DFT results

Nb4Co4SiGe3 [P-43m]
functional: DFT (PBEsol)
me*: 0.23 mₑ

hafnium platinum germanide (Hf3Pt4Ge4) [Immm, no. 71]
functional: PET-OMat-S (machine-learned potential)
lowest ω_opt(Γ) (< 0 if imaginary): 12.48 cm^-1

Sr2TiO3F2 [P4/nmm]
functional: SevenNet-l3i5 (machine-learned potential)
formation energy: -3.40 eV/atom

wadsleyite (Mg2SiO4) [Imma, no. 74]
functional: evGW0@r2SCAN
calculated band gap: 8.12 eV
measured: Mg2SiO4 (forsterite, Pnma): optical gap = 7.5 eV (single crystal, onset of absorption, possibly excitonic, band gap may be higher, optical transmission)

ordered Zr0.2Ti0.8Se2 [P-3m1, no. 164]
functional: OFR2
D(E) averaged from about 0.4 eV below to about 0.4 eV above EF: 0.325 states/eV per atom

calcium iridium cobalt silicide (CaIrCoSi2) [C2, no. 5]
functional: MACE-MPA-0 (machine-learned potential)
vt (polycrystal): 2.967 km/s
Debye temperature from elastic constants: 389.9 K

GdAgOSe [P4/nmm, no. 129]
functional: r2SCAN meta-GGA
me*: 0.24 mₑ

NOClF4 [I4cm, no. 108], P = 0.5 GPa
functional: HSE06+D3
volume per atom: 14.0 Å³/atom

KCrF2Cl2 [P4/mmm, no. 123], keeping the KTiF2Cl2 lattice
functional: r2SCAN meta-GGA
mean nearest-neighbour (NN) spacing: 2.313 angstrom
average distance from the Cr site to its 4 nearest neighbors: 1.959 angstrom

tantalum antimonide (Ta3Sb2) [R-3m, no. 166], keeping the V3Sb2 lattice
functional: DFT (PBEsol)
D(E) averaged from about 0.2 eV below to about 0.2 eV above EF: 0.640 states/eV per atom

Hf-Ni-Cu-Ga compound Hf2Ni3CuGa2 [P3m1, no. 156], uniaxial strain ε = -1.5% along [0001]
functional: r2SCAN meta-GGA
average strain perpendicular to the loading direction: 0.367 %

Pd-Pt-Al compound Pd2Pt2Al [I4/mmm, no. 139], uniaxial strain ε = +1% along [100]
functional: r2SCAN meta-GGA
c-axis length: 18.20 angstrom
ρ: 14.20 g/cm^3
mean nearest-neighbour (NN) spacing: 2.644 angstrom
minimum first-shell coordination distance d_min of Pd: 2.554 angstrom
longest Pd–X distance (X = first-shell neighbor): 2.861 angstrom
average strain perpendicular to the loading direction: -0.387 %

MgCu2SiTe4 [I-42m, no. 121]
functional: PBE0
calculated band gap: 2.27 eV

tantalum nitride (Ta3N5) [Cmcm, no. 63], under biaxial strain of -0.5% in the (100) plane
functional: DFT (PBEsol)
calculated band gap: 1.08 eV

V4ZnC2As [P-6m2, no. 187], uniaxial strain ε = +0.75% along [11-20]
functional: PBEsol+DMFT
calculated band gap: 0.00 eV

ordered SrAgP0.5Sb0.5 [P-6m2, no. 187]
functional: HSE06 hybrid DFT
remark: doubtful
calculated direct band gap: 0.282 eV

CaAg2GeSSe3 [P1]
functional: MS-PBEl
remark: doubtful: it includes the strain energy of another functional's geometry
formation energy: -0.60 eV/atom

zirconium titanium boride (Zr2Ti2B3) [C2/m, no. 12]
functional: PET-OMat-S (machine-learned potential)
formation energy: -0.34 eV/atom

Ti6C3N2 [C2/m, no. 12], -3% equibiaxial strain in (010), other strain components zero
functional: HSE06 hybrid DFT
D(E) averaged from about 0.4 eV below to about 0.4 eV above EF: 0.258 states/eV per atom

sodium aluminum fluoride (Na3AlF6) [I4/mmm, no. 139], P = 15 GPa
functional: HSE06 hybrid DFT
volume per atom: 11.7 Å³/atom
measured: Na3AlF6 (P21/c) at ambient pressure: volume = 11.74 Å³/atom (diffraction)

iron boride (FeB) [P-6m2, no. 187], uniaxial strain ε = -0.75% along [1-100]
functional: r2SCAN meta-GGA
average strain perpendicular to the loading direction: 0.186 %

zirconium palladium nickel phosphide (Zr3PdNi3P4) [Pm, no. 6], keeping the Zr3PdNi3As4 lattice
functional: HSE06 hybrid DFT
calculated band gap: 0.00 eV

hafnium niobium chromium nitride (HfNbCrN3) [C2, no. 5]
functional: r2SCAN meta-GGA
volume per atom: 10.6 Å³/atom

Au-Cu-Sn compound Au2Cu7Sn3 [P3m1, no. 156]
functional: SevenNet-0 (machine-learned potential)
formation energy: 0.02 eV/atom